Computed values

With DFT-HSE06, we obtain for a neutral P monovacancy (site 4 of 4) in InAl2P3 in R3 (48-atom cell) a calculated largest gap near E_F of 1.452 eV, a calculated highest occupied to lowest unoccupied eigenvalue gap of 0.000 eV, a net magnetic moment of the simulation cell (spin only) of 1 Bohr magnetons and a highest spin moment of any atom of 0.074 Bohr magnetons.

Calculations on a neutral S monovacancy (next to 2 Pd and 1 S) in PtPdS4 in P21/c (24-atom cell) with DFT-HSE06 (remark: doubtful) yield a calculated largest gap near E_F of 0.653 eV.

Calculations on tritin tetroxide (Sn3O4) in Pbam with DFT-PBEsol yield a calculated largest gap near E_F of 0.825 eV and a calculated highest occupied to lowest unoccupied eigenvalue gap of 0.825 eV. Measurements on Sn3O4 (phase not stated) find an optical gap of 2.73 eV (microwave-hydrothermal flower-like microspheres).

With DFT-HSE06, we obtain for Mn substituting for B (6-fold site) in α-B in R-3m (1 in 48) a calculated largest gap near E_F of 1.419 eV and a calculated highest occupied to lowest unoccupied eigenvalue gap of 1.419 eV. Measurements on undoped B (β-B, R-3m) find a band gap of 1.5 eV.

Calculations on MgP2 in Pna21 with DFT-HSE06 yield a calculated largest gap near E_F of 2.040 eV and a calculated highest occupied to lowest unoccupied eigenvalue gap of 2.040 eV.

Calculations on Cd-site Ga (site 2 of 2) in Cd2ZnSe3 in P3m1 (1 in 8) with DFT-HSE06 yield a calculated largest gap near E_F of 1.345 eV and a calculated highest occupied to lowest unoccupied eigenvalue gap of 0.000 eV. In experiments on undoped Cd2ZnSe3 (alloy, P63mc), the band gap is 1.99 eV (295 K, photoluminescence).

Calculations on neutral Te on the Pb site in Pb2CdSe2Te in P-3m1 (24-atom cell) with vdW-DF-cx yield a calculated largest gap near E_F of 0.359 eV and a calculated highest occupied to lowest unoccupied eigenvalue gap of 0.359 eV.

Calculations on Fe-site Te in R-phase bismuth ferrite (1 in 8) with DFT-PBEsol (remark: doubtful: the moment doesn't fit the electron count, so bands are partly filled on this k-mesh) yield a calculated largest gap near E_F of 0.506 eV and a calculated highest occupied to lowest unoccupied eigenvalue gap of 0.000 eV.

Calculations on LiC2O2 in C2/m with DFT-PBEsol yield a calculated largest gap near E_F of 2.140 eV and a calculated highest occupied to lowest unoccupied eigenvalue gap of 2.140 eV.

Calculations on a neutral Te vacancy (3-fold site) in Rb2Te5 in C2/m (28-atom cell) with DFT-HSE06 yield a calculated largest gap near E_F of 1.123 eV and a calculated highest occupied to lowest unoccupied eigenvalue gap of 1.123 eV.

With vdW-DF2, we obtain for Sn-site Zr (site 1 of 2) in tin disulfide (SnS2) in R-3m (1 in 12) a calculated largest gap near E_F of 0.630 eV and a calculated highest occupied to lowest unoccupied eigenvalue gap of 0.630 eV. In the lab, undoped SnS2 (2H, P-3m1) shows a band gap of 2.2 eV (indirect).

Calculations on In3AlP4 in I-42m with DFT-r2SCAN yield a calculated largest gap near E_F of 1.676 eV and a calculated highest occupied to lowest unoccupied eigenvalue gap of 1.676 eV. Measurements on In3AlP4 (alloy, P63mc) find a band gap of 2.05 eV (nanostructure, 300 K, cathodoluminescence).

With DFT-HSE06, we obtain for neutral Ga on the Sb site (site 4 of 6) in InGaAl4Sb6 in Pm (48-atom cell) (remark: doubtful: the k-mesh, or the interpolation on it, may be too coarse) a calculated largest gap near E_F of 1.020 eV.

Calculations on neutral H at an interstitial site in NiBi2PtO6 in R3 (30-atom cell) with DD-r²SCANH yield a calculated largest gap near E_F of 1.320 eV, a calculated highest occupied to lowest unoccupied eigenvalue gap of 1.320 eV, a net magnetic moment of the simulation cell (spin only) of 5 Bohr magnetons and a highest spin moment of any atom of 1.696 Bohr magnetons.

Calculations on hexagonal InGaO3 in P63/mmc with DFT-HSE06 yield a calculated largest gap near E_F of 3.282 eV and a calculated highest occupied to lowest unoccupied eigenvalue gap of 3.282 eV. Experimentally, InGaO3 (β-Ga2O3 type, C2/m) has a band gap of 3.3 eV (approximate).

Calculations on a neutral Al monovacancy (site 2 of 2) in ordered In0.625Al0.375As in P222 (32-atom cell) with DFT-HSE06 yield a calculated largest gap near E_F of 0.963 eV and a calculated highest occupied to lowest unoccupied eigenvalue gap of 0.000 eV.

Calculations on Cs2LiBi in Cmcm with evGW0@r²SCAN yield a calculated largest gap near E_F of 1.289 eV and a calculated highest occupied to lowest unoccupied eigenvalue gap of 1.289 eV.

Calculations on ordered CuGa0.5Al0.5Se2 in I-42m with DD-r²SCANH yield a calculated largest gap near E_F of 1.421 eV and a calculated highest occupied to lowest unoccupied eigenvalue gap of 1.421 eV. Measurements on CuGa0.5Al0.5Se2 (alloy) find a band gap of 2.21 eV (single crystal, 10 K, from A exciton series, wavelength-modulated reflectivity).

With DFT (LDA), we obtain for W substituting for Ti in tetragonal SrTiO3 in I4/mcm (1 in 8) (remark: doubtful) a calculated largest gap near E_F of 1.747 eV. Experimentally, SrTiO3 (perovskite, I4/mcm) has a band gap of 3.25 eV (single crystal, 8 K, time-gated photoluminescence).

With DFT-HSE06, we obtain for Ag-site Zn in ScAgSe2 in P-3m1 (1 in 9) a calculated largest gap near E_F of 1.077 eV and a calculated highest occupied to lowest unoccupied eigenvalue gap of 0.000 eV.

With r²SCAN+D3(BJ)-ATM, we obtain for the neutral Na self-interstitial in Na3LaCl6 in R-3 (30-atom cell) a calculated largest gap near E_F of 5.569 eV and a calculated highest occupied to lowest unoccupied eigenvalue gap of 0.000 eV.

Calculations on Ru substituting for Zn (site 3 of 5) in ZnS in Cm (1 in 15) with r²SCANh (remark: doubtful: a missing or small moment may come from starting with too little spin, or none) yield a calculated largest gap near E_F of 0.466 eV, a calculated highest occupied to lowest unoccupied eigenvalue gap of 0.000 eV, a net magnetic moment of the simulation cell (spin only) of 2 Bohr magnetons and a highest spin moment of any atom of 1.369 Bohr magnetons. When undoped ZnS (zincblende, F-43m) is measured, the band gap is 3.8 eV (direct).

With DFT-HSE06, we obtain for Ga-site Zn in sodium hexafluorogallate (Na3GaF6) in R-3 (1 in 4) a calculated largest gap near E_F of 6.486 eV, a calculated highest occupied to lowest unoccupied eigenvalue gap of 1.171 eV, a net magnetic moment of the simulation cell (spin only) of 1 Bohr magnetons and a highest spin moment of any atom of 0.272 Bohr magnetons.

Calculations on a neutral O vacancy (site 3 of 4) in LiFeSiO4 in Pc (28-atom cell) with DFT-PBEsol (remark: doubtful) yield a calculated largest gap near E_F of 0.992 eV.